Computed values

Calculations on MgHgTe2 (space group P-4m2) (+1% biaxial strain in the (001) plane) with vdW-DF3-opt1 yield a computed electronic band gap of 0.5 eV.

Calculations on GeSn3O8 (space group Pmmm) (on the lattice of HfSn3O8) with WC yield a computed electronic band gap of 0.0 eV.

Calculations on CdHfN2 (space group R-3m) with MVS yield a computed electronic band gap of 2.5 eV.

Calculations on Al3PSb2 (space group I-4m2, #119) ((001)-plane biaxial strain: -4.5%) with B3PW91 yield a computed electronic band gap of 1.6 eV.

Calculations on LaYO3 (space group P21/m) with B3LYP yield a computed electronic band gap of 4.7 eV.

With MS-PBEl, we obtain for CdZn3Se4 (space group P-4m2, #115) a computed electronic band gap of 1.3 eV. In experiments on CdZn3Se4 (alloy, F-43m), the band gap is 2.46 eV (film, 15 K, photoluminescence).

Calculations on chalcostibite CuSbS2 (space group Pnma, #62) ((001)-plane biaxial strain: -0.8%) with hybrid DFT (HSE06) yield a computed electronic band gap of 1.8 eV. In the lab, CuSbS2 (Pnma) shows an optical gap of 1.5 eV (surface oxidised to antimony oxide, optical measurements).

Calculations on PdNiGe (space group P4/nmm, #129) (+1.5% [110] uniaxial strain, lateral dimensions fixed) with TASK yield a computed electronic band gap of 0.0 eV.

With HSE06+D3(BJ), we obtain for CB4Cl6O (space group R3m, #160) a computed electronic band gap of 5.4 eV.

Calculations on MnBeZn2O4 (space group I-42m) (-1.6% uniaxial strain along [110]) with CAM-B3LYP yield a computed electronic band gap of 5.5 eV.

With hybrid DFT (HSE06), we obtain for Rh2CuGa (space group Fm-3m, #225) (same cell size and shape as Rh2CuSn) a computed electronic band gap of 0.0 eV.

Calculations on InGa3Sb2As2 (space group R3m, #160) with HSEsol yield a computed electronic band gap of 0.0 eV.

Calculations on InAl3P4 (space group Amm2, #38) (pressurized to 3 GPa) with DFT (r2SCAN) yield a computed electronic band gap of 1.6 eV.

Calculations on BAl2InN3P (space group Amm2, #38) with DFT (r2SCAN) yield a computed electronic band gap of 0.5 eV.

With HSE03, we obtain for Ca5Pd (space group P-62m, #189) a computed electronic band gap of 0.0 eV.

With r2SCAN+D3(BJ), we obtain for ZrReSn2S8 (space group C2/m, #12) a computed electronic band gap of 0.0 eV.

With hybrid DFT (HSE06), we obtain for W2IrNi (space group Pmmm, #47) a computed electronic band gap of 0.0 eV.

With hybrid DFT (HSE06), we obtain for CdIn2SiO6 (space group R3) a computed electronic band gap of 3.0 eV.

Calculations on CdIn2SnO6 (space group R-3, #148) with TM yield a computed electronic band gap of 1.0 eV.

Calculations on TaMo3N4 (space group P-3m1, #164) with DFT (PBEsol) yield a computed electronic band gap of 0.0 eV.

Calculations on 2H-WSe2 (under +1.8% shear between [11-20] and [0001]) with mTASK yield a computed electronic band gap of 1.5 eV. When unstrained WSe2 (layer-type, P63/mmc) is measured, the band gap is 1.2 eV.

Calculations on BaAg2Cl8 (space group I422, #97) with N12-SX yield a computed electronic band gap of 1.9 eV.

Calculations on TiAsPO6F2 (space group P3m1, #156) with rVV10 yield a computed electronic band gap of 2.2 eV.

With hybrid DFT (HSE06), we obtain for Ca4PbTe5 (space group I4/mmm, #139) (under +1.8% shear between [100] and [001]) a computed electronic band gap of 1.7 eV.